Computed values

DFT (PBEsol) run on TlGeBrI2 in Cm, monoclinic finished: atomic volume = 38.9 Å³ per atom
PBE0 run on ordered Si0.5Ge0.5 in P63mc, hexagonal finished: computed bandgap = 1.67 eV [measured: Si0.5Ge0.5 (alloy, amorphous): optical gap 1.45 eV (film, hydrogenated a-Si,Ge:H, about 50 at.% Ge, glow discharge, Tauc plot)]
Tersoff (force field) run on hexagonal-diamond Ge in P63/mmc, hexagonal, uniaxial ε_[11-20] = +3%, ε_⊥ = 0 (remark: without LO-TO splitting) finished: highest optical phonon frequency at Γ = 322 cm⁻¹ [measured: unstrained Ge (4-layer polytype, P63/mmc): highest zone-centre phonon 299 cm⁻¹ (powder, Raman)]
SCAN run on TmN in Fm-3m finished: magnetic moment per atom = 1.00 Bohr magnetons per atom
DFT (r2SCAN) run on 4H-Au finished: wavenumber of the lowest-lying optical phonon at the Brillouin zone centre (negative if imaginary) = 23.60 cm⁻¹
DFT (PBE) run on InGaPAs in R3m, -0.75% uniaxial strain along [11-20] finished: atomic volume = 25.0 Å³ per atom
DFT (r2SCAN) run on VCuNa3O4 in Cmcm, orthorhombic finished: computed E_CBM − E_VBM over the mesh k-points only (may exceed the true E_g, taken as 0 if below 0.1 eV) = 0.67 eV
DFT (PBE) run on CuPt-ordered In0.5Ga0.5Sb finished: enthalpy of formation = -0.12 eV/atom
DFT (PBE) run on alpha-quartz GeO2 in P3121, trigonal, at 5 GPa finished: atomic volume = 12.9 Å³ per atom [measured: GeO2 (P3221) at ambient pressure: volume 13.53 Å³/atom (diffraction)]
rev-vdW-DF2 run on MgPbSe2 in P-6m2, hexagonal finished: ρ_calc = 4.851 g cm⁻³, avg. NN distance r_NN = 2.666 angstrom, a-axis lattice constant = 4.262 angstrom, c-axis length = 16.95 angstrom, ⟨d⟩ from the Mg site to its 3 NNs = 2.498 angstrom
DFT (PBEsol) run on Al2NP in R3m, rhombohedral, +1.6% [1-100] uniaxial strain finished: energy relative to the unstrained structure = 1.262 meV/atom, tension-positive uniaxial stress = 2.028 GPa
DFT-LDA run on GaYN2 in P-4m2, tetragonal finished: electron effective mass = 0.22 m_e
DFT (r2SCAN) run on B2NP in R3m, Pm order with 50% unlike pairs (remark: doubtful: it includes the strain energy of another functional's geometry) finished: relative energy E_rel (reference: R3m ordering) = 0.008 meV/atom
rev-vdW-DF2 run on SeBr in Aea2, orthorhombic, +0.8% isotropic strain within the (010) plane finished: maximum distance from Br to its first-shell neighbors = 2.465 angstrom, out-of-plane strain normal to (010) = -0.362 %
DFT (PBEsol) run on ordered Ta0.5Nb0.5WO4 in Pm, monoclinic finished: enthalpy of formation = -2.30 eV/atom
RPBE run on L12 PtFe3 in Pm-3m, cubic, at 3 GPa finished: density of states within about 0.2 eV of the Fermi energy = 1.071 states/eV per atom, spin polarization ratio near the Fermi energy = -71.85 %, maximum atom-resolved spin moment = 2.755 Bohr magnetons [measured: PtFe3 (Pm-3m) at ambient pressure: ordered moment 2.7 μB (for Fe)]
GW (G0W0@PBE) run on PtHfSe4 in P2/m, monoclinic, +1% isotropic strain within the (100) plane finished: computed lowest direct bandgap = 1.228 eV
DFT (PBE) run on Cu2As2O7 in C2, -1% biaxial strain in the (100) plane (remark: not the ground state) finished: atomic volume = 13.1 Å³ per atom [measured: unstrained Cu2As2O7 (C2/c): volume 12.40 Å³/atom (293 K, diffraction)]
DFT (PBE) run on Al3P2As in P3m1, trigonal finished: wavenumber of the lowest-lying optical phonon at the Brillouin zone centre (negative if imaginary) = 53.80 cm⁻¹, average ε_∞ = 8.587
rVV10 run on AlBN2 in P-6m2, hexagonal, at 6 GPa finished: directionally averaged hole effective mass (harmonic mean) = 1.730 m_e
DFT (PBE) run on Cd3Mn in P4/mmm, tetragonal finished: density of states within about 0.4 eV of the Fermi energy = 0.523 states/eV per atom, maximum atom-resolved spin moment = 3.692 Bohr magnetons
PBEsol+D3(BJ) run on C15 CaAl2 in Fd-3m finished: computed bandgap = 0.00 eV
revTPSS run on ordered TaWSe3.5Te0.5 in P1, triclinic, +0.8% [001] uniaxial strain (remark: doubtful: the cells may differ in a second way, such as a distortion that only some of them made, so their differences needn't come from the stated change) finished: density of states within about 0.4 eV of the Fermi energy = 0.473 states/eV per atom
DFT (PBEsol) run on Pb6SeS2Te3 in P31m, trigonal, at the lattice parameters of Hg6SeS2Te3 finished: avg. NN distance r_NN = 2.861 angstrom, ⟨d⟩ from the Pb site to its 4 NNs = 2.987 angstrom
PET-OMat-S (machine-learned potential) run on InBSbAs in P3m1 finished: C11 = 116.8 GPa, C12 = 38.86 GPa, C13 = 31.94 GPa, C33 = 54.50 GPa, C44 = -13.27 GPa
HSE06@PBE run on HfO2 in Pbca, +0.8% biaxial strain in the (001) plane finished: computed bandgap = 5.81 eV [measured: unstrained HfO2 (phase not stated): band gap 5.8 eV (approximate value)]
DFT (PBEsol) run on AgCs2PBr6 in P4/mmm, tetragonal, at the lattice parameters of Cs2AuPBr6 finished: density of states within about 0.2 eV of the Fermi energy = 0.139 states/eV per atom
MACE-MPA-0 (machine-learned potential) run on NbNF in Cmmm, orthorhombic finished: atomic volume = 13.4 Å³ per atom
DFT (PBE) run on Fe2MnGe in Fm-3m, cubic (remark: not the ground state) finished: atomic volume = 11.5 Å³ per atom
DFT (PBEsol) run on NbTaO5 in Pmn21, orthorhombic, +1.5% isotropic strain within the (010) plane finished: atomic volume = 14.2 Å³ per atom
DFT (PBE) run on ZrSiC2 in P63mc finished: atomic volume = 13.5 Å³ per atom
DFT (PBEsol) run on fcc Al, -2.4% isotropic strain within the (110) plane finished: density of states at the Fermi level = 0.394 states/eV per atom, Fermi-surface average of v_F = 14.65 10⁵ m/s, energy relative to the unstrained structure = 6.080 meV/atom, mean biaxial stress (tension positive) = -2.961 GPa